First-principles data

We ran DD-r²SCANH with spin-orbit coupling on Ga2Si2O7 in P2_1/c and found that its difference between the lowest direct and fundamental band gaps (E_dir − Eg) in DD-r2SCANH is 0.03 eV.
We ran DFT (r2SCAN) on Gd8Lu7IrO24 in P-1 and found that its cell volume per atom is 13 Å³/atom.
We ran DFT (r2SCAN) on half-Heusler ErAuPb(100) and found that its vacuum work function is 3.8 eV.
When a neutral vacant Si site in wollastonite-1A (CaSiO3) is calculated with DFT (r2SCAN), the change in net spin moment caused by a single vacancy is 0.00 Bohr magnetons.
We ran r²SCAN+rVV10 on the (101) surface of Ag2Ga2SeS3 in C2 and found that its surface energy σ is 0.6 J/m^2.
When NiCd in Fd-3m is calculated with DFT (r2SCAN), the mass density is 9.33 g/cc, the E_hull (compound itself excluded from the hull) is 15 meV per atom, the energy of cohesion is 2.87 eV per atom and the D(EF) is 0.60 per eV per atom.
When Hg2CdTe3 in Cc is calculated with hybrid DFT (HSE06), the computed min. direct gap is 0.41 eV and the computed band-gap energy (incl. SOC) is 0.11 eV.
We ran hybrid DFT (HSE06) on Cd2GeTe4 in I-4 and found that its net magnetization is 0.0 Bohr magnetons per atom.
When Ga15Mo8SbO48 in Fmm2 is calculated with r²SCANh (remark: the magnetic order is undecided), the net magnetization is 0.0 Bohr magnetons per atom.
We ran DFT (r2SCAN) on Co16Ru47Hg in Cm and found that its G is 150 GPa and its Young's modulus E is 382 GPa.
We ran DFT (r2SCAN) on Sc3Mo2Si3(11-20) in P6_3/mcm and found that its vacuum work function is 3.1 eV.
When As2P2S7 in P2_1/c is calculated with r²SCAN+rVV10, the net magnetization is 0.0 Bohr magnetons per atom.
When Zr7GeV16O56 in R-3 is calculated with PBE0, the net magnetization is 0.0 Bohr magnetons per atom.
We ran hybrid DFT (HSE06) on CdZn3S4 in P-43m and found that its computed min. direct gap is 2.95 eV and its computed band-gap energy (incl. SOC) is 2.92 eV. As measured, Cd0.25Zn0.75S (alloy, P63mc) has a band gap of 3.2 eV (film, optical absorption).
We ran DFT-PBEsol on Sc3SbTe2(01-12) in R-3m and found that its vacuum work function is 3.9 eV.
When sapphire (Al2O3) is calculated with DFT (r2SCAN), the mass density is 3.99 g/cc and the energy of cohesion is 6.45 eV per atom. In the lab, Al2O3 (R-3c) shows a density of 4 g/cm³ (hexagonal) and a cohesive energy of 6.38 eV per atom (rhombohedral, atomization enthalpy at 298 K, thermochemical cycle).